crystal	symmetry	system	functional	remark	result	lab value
orthorhombic platinum diantimonide (PtSb2)	Pnnm, No. 58	-	r2SCAN+rVV10	-	E_form -0.51 eV atom⁻¹	PtSb2 (Pa-3): formation enthalpy -159.6 kJ/mol, or -0.5514 eV/atom (powder, high-temperature direct synthesis calorimetry)
Ga16Al15Si2As31	R3m	-	HSEsol	-	E_form -0.47 eV atom⁻¹	-
rhombohedral barium nickel tantalum oxide (Ba10Ni5Ta4O30)	R-3m, No. 166	(01-12) facet, no spin	r2SCAN+U	-	surface energy per unit area 0.76 J m⁻²	-
CaRh3Ge2	Imma	(121) surface	r²SCAN	-	surface energy per unit area 1.57 J m⁻²	-
tetragonal Co-Ni-Pt compound CoNi2Pt	P4/mmm, No. 123	-	r²SCAN	-	maximum on-site magnetic moment 2.11 μ_B; magnetic polarization J 0.98 T; absolute DOS spin polarization at EF 65 %; lowest energy among non-FM spin configurations, referenced to FM 80 meV per magnetic atom	-
trigonal cobalt aluminum silicide (Co2AlSi2)	P-3m1, No. 164	-	r²SCAN	-	E_form -0.45 eV atom⁻¹	-
rhombohedral Sb2TeSe2	R3m, No. 160	-	HSE	-	theoretical bandgap 0.64 eV	-
tetragonal cesium barium titanium oxide (Cs2Ba25Ti2O28)	I4mm, No. 107	-	r2SCAN+rVV10	-	theoretical bandgap 0.00 eV	-
tetragonal MgCu2SiSe4	I-42m, No. 121	-	r2SCAN+rVV10	-	magnetic moment 0.00 μ_B/atom	-
BaFe8CoSi4	I4/mcm	-	r²SCAN	-	mass density 6.35 g cm⁻³; E_compound − E_competing phases 120 meV atom⁻¹; atomisation energy per atom 4.66 eV atom⁻¹; electronic density of states at the Fermi level N(EF) 0.76 per eV per atom	-
cubic Gd-Pd-Sn compound GdPd6Sn	Fm-3m, No. 225	-	r²SCAN	the magnetic order is undecided	maximum on-site magnetic moment 7.01 μ_B; magnetic polarization J 0.62 T; absolute DOS spin polarization at EF 2 %; lowest energy among non-FM spin configurations, referenced to FM 2 meV per magnetic atom	-
rhombohedral indium tungsten nitride (In4W6N9)	R3m, No. 160	-	r2SCAN+rVV10	-	theoretical bandgap 0.00 eV	-